Simulation summary

tetragonal Hf₆Zn₄InPb (I4/mmm), under biaxial strain of +3% in the (001) plane by r2SCAN (remark: doubtful) -> energy relative to the unstrained cell 13.05 meV/atom
orthorhombic PdFeOTe (Pmmn), 90° magnetic spiral by HSE06 -> net moment 0.00 μB/atom
LiI (P63/mmc) by HSE06+D3(BJ) -> energy of formation -1.63 eV/atom; vs lab value: LiI (cubic, Fm-3m): formation enthalpy -270.3 kJ/mol, or -1.401 eV/atom (298 K)
GeCl2Br2 (C2/c), at 4.5 GPa by HSE06+D3 -> volume 25.2 Å³/atom
MgCo4In3 (P4/mmm) by HSE06 -> bulk modulus 144 GPa
MnPd9Au2 (P4/mmm) by PET-OMat-S (machine-learned potential) -> volume 15.6 Å³/atom
Nb2Au (C2/m) by WC -> calculated band gap 0.00 eV
monoclinic La₄Co₂ZnCd₂ (Pm), under biaxial strain of -3% in the (001) plane by WC -> density of states within about 0.2 eV of the Fermi level 0.877 states/eV per atom
trigonal Fe₉Al₂Zn (P3̄m1) by LDA (VWN) -> density of states within about 0.4 eV of the Fermi level 0.890 states/eV per atom, spin polarisation near the Fermi level -10.07 %, largest spin moment on one atom 2.223 μB
Sc3Hf2TaCo6 (Cmmm) by r2SCAN -> bulk modulus 135 GPa
monoclinic C₆FI₂N₃O₆ (C2), P = 1 GPa by HISS -> calculated smallest direct gap 3.337 eV
WNb3S7Te (Pm), at 3 GPa by r²SCAN+rVV10 -> volume 19.2 Å³/atom
orthorhombic Mg₄La₂AuAg (Amm2), ordered Amm2 structure with 44% unlike-atom pairs by r2SCAN -> volume 24.9 Å³/atom
monoclinic MoSbBi (C2/m) by PBEsol+DMFT -> largest lasting moment of a d shell in the paramagnet 0.090 μB, largest instantaneous moment of a d shell 1.765 μB, mass enhancement of the quasiparticles 1.073
tetragonal CaLaMn₄As₄ (P4/mmm) by HSE06 (remark: without LO-TO splitting) -> top optical phonon 230 cm-1
orthorhombic Zn₂GaMg (Pmma) by MACE-MPA-0 (machine-learned potential) -> volume 17.2 Å³/atom
Nb3Co4Ge4 (Immm) by AM05 -> density of states within about 0.4 eV of the Fermi level 0.715 states/eV per atom
tetragonal Mn₂Fe₃Pt₂Ni₃ (P4/mmm) by N12 (remark: not the ground state) -> net moment 1.72 μB/atom
Hg3PbS2Se2 (Cmm2) by HSE06 -> onset of strong absorption (10 per μm) 2.127 eV, reflectance at 589 nm 30.69 %, refractive index at 589 nm 3.420, extinction coefficient at 589 nm 0.448, refractive index at 193 nm 1.662, extinction coefficient at 193 nm 1.775
orthorhombic MnFe₂Al₃ (Cmmm), P = 6 GPa by WC -> volume 11.6 Å³/atom
trigonal BaZnO₂ (P3₁21) by optB88-vdW -> mean electron mass 0.36 m_e
triclinic CuMnO₂ (P1̄), -2% uniaxial deformation along [100] by PBEsol -> hole mass (harmonic mean over directions) 1.539 m_e, largest spin moment on one atom 3.457 μB, energy relative to the unstrained cell 2.806 meV/atom, uniaxial stress, positive in tension -3.832 GPa; vs lab value: unstrained CuMnO2 (triclinic low-temperature crednerite (C-1 setting), P-1): ordered moment 3.03 μB (for Mn, 4 K, neutron powder diffraction)
tetragonal Pb₂ZrTiN₄ (P4mm), fixed Ba₂ZrTiN₄ cell by PBEsol -> calculated smallest direct gap 0.433 eV
zinc-blende AlP (F4̄3m) by MACE-MPA-0 (machine-learned potential) -> volume 20.7 Å³/atom